Task: estimate the mBEEF result for CoNi6Ga [P4/mmm, #123].
Answer: electronic density of states near the Fermi level (within about 0.2 eV) 0.594 states/eV per atom, spin polarization near the Fermi level -57.89 % and highest spin magnetic moment among all atomic sites 2.051 μ_B

Task: estimate the DFT (PBEsol) result for Ba2Cu3Se2Te2 [I4/mmm, #139].
Answer: ΔH_f -0.66 eV per atom

Task: estimate the MACE-MPA-0 (machine-learned potential) result for Eu2ZnH6 [P-3m1, #164].
Answer: lowest zone-center optical phonon frequency (negative if imaginary) 108.3 1/cm

Task: estimate the HSE06 hybrid DFT result for Cs2SiF6 (cesium hexafluorosilicate) [Fm-3m, #225].
Answer: calculated bandgap 9.09 eV

Task: estimate the DFT (PBEsol) result for BaVMnP2 [I-4m2, #119] (remark: doubtful).
Answer: lattice parameter a 3.777 Å, lattice constant c 13.06 Å, mass per unit volume 5.442 g/cm^3, mean distance to the closest neighbouring atom 2.522 Å, shortest center-to-vertex distance in the Ba coordination polyhedron 3.272 Å and longest Ba–neighbour distance in the first coordination sphere 3.272 Å

Q: What does PBEsol+DMFT give for PrCuO3 [R-3c, #167]?
A: The largest persistent d-electron local moment in the paramagnet is 0.132 μ_B, the maximum short-time (τ = 0) d-shell moment is 0.942 μ_B and the quasiparticle mass enhancement is 1.347.

Q: What does r2SCAN+D3(BJ) give for C6H3I3 [P212121] (at 4.5 GPa)?
A: The average volume per atom is 15.0 Å³ per atom.
In the lab, C6H3I3 (P212121) at ambient pressure shows a volume of 18.62 Å³/atom (161 K, diffraction).

Q: What does DFT-LDA give for MgHg2Zn3Te6 [P3m1, #156] (ε_biax = -1.2% in the (10-10) plane)?
A: The calculated smallest direct gap is 0.340 eV.